Ba2MgCoV2F14 [C2/c] / Boltzmann equation in r²SCAN+U / wave-like tunneling fraction of the lattice thermal conductivity at 300 K from the Boltzmann transport equation with r2SCAN+U: 57.88 % / r2SCAN+U average phonon linewidth-to-frequency ratio at 300 K: 6.9 %
orthorhombic Sr₂SnS₄ (strontium tin sulfide) [Pnma] / HSE06 / atomic volume: 31 Å3/atom; vs observed: Sr2SnS4 (Ama2): volume = 26.61 Å³/atom (diffraction)
Lu2Sn2O7 [Fd-3m] / DD-r²SCANH with spin-orbit coupling / theoretical band gap: 5.5 eV
trigonal SrAs₂O₆ [P3̄1m] / r2SCAN / incompressibility: 126 GPa
orthorhombic W-Mo compound WMo₅ [Cmmm] / r2SCAN / atomic volume: 16 Å3/atom
orthorhombic Sm-Ga-Sn compound Sm₃Ga₂Sn₃ [Cmcm] / r2SCAN / λ⟨ω²⟩: 51 meV² / logarithmic average phonon frequency ω_log in r2SCAN: 11.5 meV
tetragonal La-Cu-Bi compound La₄Cu₃Bi₈ [P4̄2m] / r2SCAN / incompressibility: 59 GPa
monoclinic Ti₃SnO₈ (titanium tin oxide) [P2], (0 2 1) surface plane / r²SCAN+rVV10 / specific surface energy: 1.5 J/m²
orthorhombic La-Y-Pd compound LaYPd₄ [Cmcm] / r2SCAN / formation energy per atom: -0.9 eV atom⁻¹
monoclinic palladium diselenide [C2/c] / r²SCAN+rVV10 / daylight transmittance at a film thickness of 10 nm: 17 % / plasmonic quality factor −ε_1/ε_2 at 633 nm: 0.00 / reflectivity R(λ = 633 nm): 54 % / polarization-dependent reflectance difference (633 nm): 6 points
monoclinic CaFe₂Cl₈ (calcium iron chloride) [C2/c] / r²SCAN+U+rVV10 / atomic volume: 27 Å3/atom
La3Ga3Al [Imm2] / r²SCAN+rVV10, from the optical spectrum / Drude plasma frequency: 2.11 eV
CuAu I / r2SCAN / total magnetic moment per atom: 0.0 Bohr magnetons per atom
aluminium nitride / r2SCAN / largest principal value of the r2SCAN BTE lattice thermal conductivity tensor at 300 K: 341.64 W m-1 K-1 / relative increase in r²SCAN κ_lat at T = 300 K on removing phonon-isotope scattering: 0.1 %
CaC2-type barium dioxide / r²SCAN0 / total magnetic moment per atom: 0.0 Bohr magnetons per atom
rhombohedral MgZnTeSe [R3m] / G0W0@r²SCAN (with r²SCAN's spin-orbit coupling added) / theoretical lowest direct G₀W₀ quasiparticle gap including SOC: 1.82 eV / theoretical offset of the smallest direct gap above the band gap in G0W0 with SOC: 0.00 eV